Task: estimate the r²SCAN+U result for Cr5F12 (C2/m).
Answer: calculated bandgap energy 2.1 eV

Q: What does r²SCAN+U give for monoclinic manganese vanadium oxide (Mn$_5$VO$_8$) (C2/m, No. 12)?
A: The E$_{form}$ is -2.1 eV/atom.

Task: estimate the GGA-PBEsol result for tetragonal lithium strontium vanadium oxide (LiSrVO$_4$) (I-4, No. 82).
Answer: ρ$_{calc}$ 3.69 g cm⁻³

Q: What does r²SCAN give for cubic scandium cobalt arsenide (ScCo$_2$As) (Fm-3m, No. 225)?
A: The net spin moment is 0.5 Bohr magnetons per atom.

Task: estimate the r²SCAN+rVV10 result for tetragonal K$_4$CrAsP$_2$ (I4/m, No. 87).
Answer: maximum local magnetic moment 2.63 μ_B, net magnetization 0.11 T, modulus of the electron spin polarization P(E$_F$) 100 % and energy change from FM to the most stable non-FM ordering 26.2 meV per magnetic atom

Task: estimate the HSE06+D3 result for BaGeOTeSe (P212121).
Answer: calculated E$_g$ (direct) 3.18 eV and ρ$_{calc}$ 5.33 g cm⁻³

Q: What does r²SCAN+U fit to orders give for orthorhombic sodium nickel fluoride (NaNiF$_4$) (Cmc2$_1$, No. 36) (transition: Néel)?
A: The T_N^MF (total-energy mapping) is 279 K, the Curie–Weiss temperature Θ$_{CW}$ from exchange parameters fitted to magnetic orderings is -63 K, the spin-wave bandwidth from exchange constants fitted to magnetic orderings is 190 meV and the spin-wave velocity (total-energy mapping) is 52.3 km/s.

In experiments on NiBe (B2, Pm-3m), the Young's modulus is 186 GPa.
Task: estimate the r²SCAN result for CsCl-type NiBe (non-spin-polarized).
Answer: rigidity modulus 71 GPa and Young's modulus 190 GPa

Task: estimate the r²SCAN+U result for RbMn2O3 (C2221).
Answer: ρ$_{calc}$ 4.21 g cm⁻³

Task: estimate the DFT-LDA result for Ti2WAl (Fm-3m) (compare: structure).
Answer: V$_0$ (LDA) 15.17 Å^3/atom and LDA formation energy -0.257 eV/atom

Q: What does r²SCAN give for orthorhombic Cs$_2$AuO$_2$I (Cmcm, No. 63)?
A: The E$_{form}$ is -1.1 eV/atom.

Q: What does r²SCAN give for hexagonal intermetallic ScAgSn (P-62m, No. 189)?
A: The E$_{form}$ is -0.5 eV/atom.

Q: What does r²SCAN give for hexagonal intermetallic LaAuSn (P6$_3$/mmc, No. 194)?
A: The ρ$_{calc}$ is 9.35 g cm⁻³, the decomposition energy (negative if stable) is 18 meV/atom, the cohesive energy E$_c$ is 4.48 eV/atom and the DOS at the Fermi level is 0.23 per eV per atom.

Experimentally, TlOH (phase not stated) has a formation enthalpy of -0.8253 eV/atom (298 K).
Q: What does rev-vdW-DF2 give for rhombohedral TlOH (R3m, No. 160)?
A: The E$_{form}$ is -0.8 eV/atom.

Q: What does r²SCAN give for monoclinic Sr$_2$GeTcO$_6$ (P2$_1$/c, No. 14)?
A: The ρ$_{calc}$ is 6.26 g cm⁻³, the decomposition energy (negative if stable) is 51 meV/atom and the cohesive energy E$_c$ is 5.50 eV/atom.

Measurements on CoAl2O4 (Fd-3m) find a band gap of 3.9 eV (powder, nanostructure, diffuse reflectance).
Q: What does PBE0 give for CoAl2O4 (Fd-3m)?
A: The DFT-PBE0 energy gap E$_g$ is 5.70 eV.

Q: What does r²SCAN+rVV10 give for rhombohedral manganese chromium titanium nitride (Mn$_2$CrTi$_2$N$_5$) (R3m, No. 160)?
A: The V/N is 10 Å^3/atom.

Q: What does a test of r²SCAN+U's magnetic order (no splitting calculated) give for monoclinic CaMnO(AsO$_4$) (C2/c, No. 15)?
A: The average altermagnetic splitting ⟨ΔE⟩ from HSE06 is 0.000 eV.

Q: What does r²SCAN give for KCu3Se2 (C2/m)?
A: The r2SCAN electronic dielectric constant is 8.30.

Task: estimate the r²SCAN+U result for CaNiF5 (P-1).
Answer: net spin moment 0.0 Bohr magnetons per atom

Task: estimate the GGA-PBE result for hexagonal vanadium nickel boride (VNi$_3$B$_4$) (P6$_3$/m, No. 176).
Answer: ρ$_{calc}$ 6.56 g cm⁻³, cohesive energy E$_c$ 5.93 eV/atom and DOS at the Fermi level 0.60 per eV per atom

Task: estimate the PBE against the same mixture result for monoclinic thorium zirconium oxide (ThZrO$_4$) (C2/c, No. 15) (compare: mixture).
Answer: PBE energy relative to the mixture of competing phases 38 meV/atom

Task: estimate the GGA-PBE result for trigonal gadolinium aluminum germanide (GdAl$_2$Ge$_2$) (P-3m1, No. 164).
Answer: E$_{form}$ -0.4 eV/atom

Task: estimate the r²SCAN+rVV10 result for orthorhombic ThNTe$_2$ (Cmcm, No. 63).
Answer: V/N 26 Å^3/atom

When MgI2 (P-3m1) is measured, the formation enthalpy is -364.1 kJ/mol (quoted from a thermochemical compilation).
Q: What does r²SCAN+rVV10 give for cubic magnesium iodide (MgI$_2$) (Fm-3m, No. 225)?
A: The E$_{form}$ is -0.7 eV/atom.

Q: What does r²SCAN give for Na3WO4Cl (P4/nmm)?
A: The E$_{form}$ is -2.3 eV/atom.

Q: What does GGA-PBE give for H3B7O6S3 (R3)?
A: The net spin moment is 0.0 Bohr magnetons per atom.

Q: What does r²SCAN+rVV10 give for CsCu2IBr2 (Pm)?
A: The net spin moment is 0.0 Bohr magnetons per atom.

In the lab, BaMgF4 (Cmc21) shows an optical gap of 9.5 eV (absorption onset from transmission and excitation spectra).
Task: estimate the HSE result for orthorhombic barium magnesium fluoride (BaMgF$_4$) (Cmc2$_1$, No. 36).
Answer: calculated E$_g$ (direct) 9.33 eV

Q: What does r²SCAN give for tetragonal potassium manganese zinc arsenide (KMn$_2$Zn$_2$As$_3$) (P-4m2, No. 115)?
A: The V/N is 22 Å^3/atom.

Q: What does r²SCAN give for CuNI (C2/m)?
A: The E$_{form}$ is -0.1 eV/atom.

Task: estimate the mBJ result for orthorhombic sodium platinum selenide (Na$_2$PtSe$_2$) (Cmc2$_1$, No. 36).
Answer: calculated minimum direct gap minus fundamental gap with the modified Becke–Johnson potential 0.45 eV